YInO2S [P4mm] was studied in DSH, where its calculated smallest direct gap equals 3.960 eV. Within DSH, GaAl2N3 [Cmc21] (on the lattice of InAl2N3) is found to have a calculated smallest direct gap of 4.383 eV. In experiments on GaAl2N3 (alloy, P63mc), the band gap is 4.87 eV (film, optical transmittance and reflectance). Within HSE06 hybrid DFT, InLiNbRh [F-43m] is found to have a calculated smallest direct gap of 1.455 eV. Within HSE06 hybrid DFT, AgIrS2 [R3m] (in the unit cell of KIrS2) is found to have a calculated smallest direct gap of 1.306 eV. Within SCAN+rVV10, BrF4I3Rb4 [Amm2] is found to have a calculated smallest direct gap of 2.014 eV. I2SSr2 [P-3m1] was studied in DD-PBE0, where its calculated smallest direct gap equals 5.348 eV. Within HSE06+D3, SSe3SnZr [P3m1] (at 2 GPa) is found to have a calculated smallest direct gap of 1.629 eV. CsSeTeY [R3m] was studied in HSE06 hybrid DFT, where its calculated smallest direct gap equals 2.586 eV. CdMg2S2Se [Cmc21] was studied in HSE06 hybrid DFT, where its calculated smallest direct gap equals 3.418 eV. Within HSE06 hybrid DFT, Ba2GeO4 [Fddd] (on the lattice of Ba2SiO4) is found to have a calculated smallest direct gap of 5.564 eV. Within DD-RSH-CAM, LiBF4 (lithium fluoroborate) [Cmcm] is found to have a calculated smallest direct gap of 16.52 eV. As2S3 (arsenic(III) sulfide) [Pnma] was studied in MN15, where its calculated smallest direct gap equals 3.188 eV. Experiment gives As2S3 (phase not stated) a smallest direct gap of 2.8 eV (single crystal, absorption).